Computed values

We ran r2SCAN+U+rVV10 on MgV2O5 (Cmcm) and found that its magnetic moment is 0.00 μ_B/atom.

As measured, OsAl (Pm-3m) has a formation enthalpy of -77 kJ/mol (powder, direct synthesis calorimetry). We ran r2SCAN on OsAl (Pm-3m) and found that its enthalpy of formation is -0.45 eV per atom.